First-principles data

1. InAlSb2 (No. 160), under +4.5% shear between [11-20] and [0001]: PET-OMat-S (machine-learned potential) (remark: without LO-TO splitting) highest phonon wavenumber at q = 0 (without LO–TO splitting) 294 cm⁻¹
2. In2MoO6 (No. 136): r2SCAN meta-GGA formation energy from the elements -1.89 eV atom⁻¹
3. niobium(IV) telluride, ultrathin sheet: PBE+SOC density of electronic states g(E) within roughly 0.2 eV on either side of the Fermi level 0.764 states/eV per atom
4. CoZnO2 (P-4m2): rigid-ion Morse (force field) G_VRH 35.27 GPa, VRH-averaged elastic modulus E 97.27 GPa
5. WMoTe4, ultrathin sheet, ε_biax = +1% in plane: DFT (PBEsol) ionization energy 4.84 eV
6. GeBrI, sheet, +1% biaxial strain in its plane: HSE06@PBE (remark: doubtful) electron affinity 3.77 eV
7. anti-Ruddlesden-Popper Ba4Sb2O (No. 139), uniaxial strain ∥ [110]: +3%, transverse dimensions constant: DFT (PBE) energy relative to the unstrained structure 6.242 meV atom⁻¹, axial stress under uniaxial loading (tensile positive) 1.829 GPa
8. fluorite-type nickel disilicide: WC volume 13.2 Å³ per atom; vs experimental value: volume 13.17 Å³/atom (diffraction)